In the lab, ZnO2 (Pa-3) shows a band gap of 4.5 eV (nanostructure, optical measurement). N12 gives ZnO2 [Pa-3] a theoretical widest band gap in the vicinity of the Fermi level of 2.818 eV and a theoretical E_gap (HOMO-LUMO) of 2.818 eV.
rVV10 gives a sheet of CrS2 [R3m] (1 layer) an electron effective mass of 0.91 m₀.
r²SCAN+D3(BJ) gives AuBiSbF12 [P1, triclinic] a formation energy per atom of -1.95 eV/atom.
HSE06 predicts that substitutional germanium on the aluminum site (Ge_Al) (next to 6 Al, 2 Nb, 2 Ti and 2 W) in TiNbWAl5 [P4/mmm, tetragonal] (sublattice concentration 1/20) (remark: doubtful: it includes the strain energy of another functional's geometry) has an energy of substitution of 0.64 eV.
PBEsol gives Sc3CuAg2Se6 [P-31m, trigonal] a bulk elastic modulus of 79 GPa.
r²SCAN predicts that a neutral N interstitial in V6GeSb [Pm-3] (32-atom cell, from the pure elements) has a ΔE_f of -0.20 eV.
vdW-DF gives a (110)-oriented NbMnRuIr surface [F-43m, cubic] (film 4.4 angstroms in thickness) a density of states within about 0.2 eV of the Fermi energy of 0.997 states/eV per atom, a degree of spin polarisation around E_F of 16.26 % and a highest spin moment of any atom of 3.620 Bohr magnetons.
r²SCAN+SOC gives substitutional zirconium on the niobium site (Zr_Nb) (site 3 of 3) in Nb5Ru6Pt [C2/m, monoclinic] (sublattice concentration 1/10) (remark: doubtful: it includes the strain energy of another functional's geometry) an energy of substitution of -0.72 eV.